In the lab, Ge (Fd-3m) shows a highest zone-centre phonon of 301 cm⁻¹ (Raman spectroscopy). When 4H-Ge in P63/mmc is calculated with PET-MAD-S 1.6 (machine-learned potential) (remark: without LO-TO splitting), the maximum zone-center phonon frequency (no LO-TO splitting) is 288 1/cm.
We ran PBE+U on Na2Mn4Zn2O7 in P42/mnm and found that its lattice constant a is 11.08 Å and its lattice parameter c is 3.377 Å.